Simulation summary

At the AM05 level, Zn2Si2As3P (C2) (remark: doubtful: it includes the strain energy of another functional's geometry) shows a formation energy of -0.2 eV atom⁻¹.
At the PET-OMat-S (machine-learned potential) level, CrMnIrNi (Pmmm) (remark: not the ground state) shows a bulk modulus B of 90 GPa.
At the r2SCAN meta-GGA level, BaSr3Zr4O12 (P-42m) (under biaxial strain of +1% in the (001) plane, other dimensions fixed) (remark: doubtful) shows a hole conductivity effective mass (directional harmonic mean) of 2.667 m_0.
According to r2SCAN meta-GGA, Ba4YSbSe8 (Cmmm) has a calculated density of 5.016 g/cm3, an average nearest-neighbour interatomic distance of 2.807 Å, a unit-cell parameter a of 7.468 Å, a length of lattice vector b of 16.49 Å, a cell parameter along the c axis of 7.481 Å and an avg. 1NN shell distance (Se site) of 2.739 Å.
According to r2SCAN meta-GGA, AlMo5 (Cmmm) (under biaxial strain of -1.5% in the (010) plane) has a largest Mo–ligand distance in the first coordination shell of 3.312 Å and an out-of-plane strain ε⊥ for the (010) orientation of 1.637 %.
According to MACE-MPA-0 (machine-learned potential), LaRh2O6 (P-31m) (under biaxial strain of +2.4% in the (10-10) plane) has a strain energy per atom of 8.625 meV per atom and a direction-averaged in-plane stress σip (positive for tension) of 4.130 GPa.
At the r2SCAN meta-GGA level, UPt2Si2 (P4/nmm) shows a volume of 17 Å3/atom. Experiment gives it a volume of 17.07 Å³/atom (diffraction).
At the rev-vdW-DF2 level, HfTiSSe2Te (Pm) shows a formation energy of -1.2 eV atom⁻¹.